DFT results

formula; space group; system; measured; functional; result
BaTi(AsO4)2; C2/m, monoclinic; -; -; r2SCAN with independent particles and HSE06's gap; "IPA optical dielectric constant 3.35; Abbe's number 31.0; polarization-dependent absorption edge shift 0.28 eV; optical absorption coefficient α at 589 nm 0.00 per μm"
CsI3Br3; P1, triclinic; -; -; r2SCAN+rVV10; average volume per atom 41.4 Å3/atom
MgAl2GeAs4; I-4, tetragonal; -; -; HSE06; calculated smallest direct gap 1.44 eV
Sb2O3; Fd-3m; -; -; r2SCAN with spin-orbit coupling; r2SCAN VBM valley splitting 0.000 meV
GaGe2Te; R3m, rhombohedral; -; -; r2SCAN+D4; "ρ 5.37 g/cm^3; energy relative to competing phases 4 meV atom⁻¹"
Li4MgSb2; R-3m, rhombohedral; -; -; HSE06; calculated energy band gap 0.54 eV
RuIr; P-6m2, hexagonal; -; -; r2SCAN; "ρ 17.58 g/cm^3; energy relative to competing phases 21 meV atom⁻¹; cohesive energy (E_coh) 6.74 eV per atom; N(E_F) 0.88 per eV per atom"
K2Ba2TeS4; C2/m, monoclinic; -; -; r2SCAN; formation enthalpy -1.49 eV per atom
Cs2O2; Immm, orthorhombic; -; -; HSE06; calculated smallest direct gap 3.20 eV
HfVSi; P4/nmm; -; -; isotropic Eliashberg theory in PBEsol; isotropic Eliashberg T_c 0.0 K
Bi2HgSe2Cl4; C2/m, monoclinic; -; -; HSE06; calculated smallest direct gap 2.34 eV
SrMg2Se3; Cmc21, orthorhombic; -; -; r2SCAN; magnetization M 0.00 Bohr magnetons per atom
InSBr; Pmmn, orthorhombic; -; -; r2SCAN+rVV10; calculated Kane parameter E_p for the transition across the lowest direct bandgap 0.00 eV
SrHgO2; R-3m, rhombohedral; -; -; r2SCAN; "ρ 6.57 g/cm^3; energy relative to competing phases -157 meV atom⁻¹"
Y3MgH8; Pm-3m, cubic; -; -; r2SCAN; "ρ 3.74 g/cm^3; energy relative to competing phases 53 meV atom⁻¹; cohesive energy (E_coh) 3.35 eV per atom; N(E_F) 0.20 per eV per atom"
LiGaRh4O8; F-43m, cubic; -; -; DD-r2SCANH with spin-orbit coupling; calculated energy band gap 2.74 eV
CaNiAl9; P63/mmc, hexagonal; -; -; r2SCAN; "ρ 2.93 g/cm^3; energy relative to competing phases 2 meV atom⁻¹; cohesive energy (E_coh) 3.80 eV per atom; N(E_F) 0.29 per eV per atom"
ScMgCu4; F-43m, cubic; -; -; r2SCAN, from the optical spectrum; intraband plasma frequency 4.75 eV
CaMn2Sb2; P-3m1, trigonal; -; -; r2SCAN; "hole effective mass in the heaviest direction 1.21 m₀; VB1–VB2 splitting at the VBM 0.00 eV; minimum energy separation to the next conduction band for states near the CBM 0.66 eV; closest approach in energy of the top valence band to the next lower band around the VBM 0.00 eV"
LiGe2N3; Cmc21, orthorhombic; -; band gap = 3.9 eV (powder, diffuse reflectance); HSE06; calculated energy band gap 4.38 eV
KBi(CO3)2; C2/c, monoclinic; -; -; r2SCAN, of the electrons alone, at long wavelengths; "refractive index 1.759; birefringence Δn 0.263"
MgMn3S4; Pm-3m, cubic; -; -; r2SCAN; "ρ 3.80 g/cm^3; energy relative to competing phases 34 meV atom⁻¹; cohesive energy (E_coh) 4.13 eV per atom"
CaZn; Pm-3m; -; -; PBE; magnetization M 0.00 Bohr magnetons per atom
Li4H3; P-3m1, trigonal; -; -; r2SCAN, for the best-conducting or the mean polarisation; "photon energy at which the interband ε_2 reaches 1 for the best-conducting or the mean polarization 4.66 eV; lowest plasmon excitation energy (polarization-averaged or polarized along the best-conducting direction) 2.08 eV"
tau-MnAl; P4/mmm, tetragonal; -; -; r2SCAN; bulk modulus B_0 97 GPa
Cs2S; P-3m1, trigonal; -; -; r2SCAN+rVV10; calculated smallest direct gap 2.63 eV
Rb3P4F3; P2/m, monoclinic; -; -; r2SCAN+rVV10; formation enthalpy -1.69 eV per atom
Y5C3; R-3m, rhombohedral; -; -; r2SCAN+rVV10; "mean absorption cross section per unit volume of a small sphere in water at wavelengths from 700 to 1350 nm 5.8 μm² per μm³; mean absorption cross section per unit volume of a small sphere in water at wavelengths from 400 to 700 nm 18.5 μm² per μm³"
Li4SeBr2; R3m, rhombohedral; -; -; r2SCAN+D4; static dielectric constant κ 7.4
LaGeB; I41md, tetragonal; -; -; PBEsol; magnetization M 0.00 Bohr magnetons per atom
HfPd5; P-62m; -; -; isotropic Eliashberg theory in PBEsol; isotropic Eliashberg T_c 0.0 K
YPt2In; Fm-3m; wavelength: 633, thickness: 10; -; PBEsol, from the optical spectrum; intraband plasma frequency 6.49 eV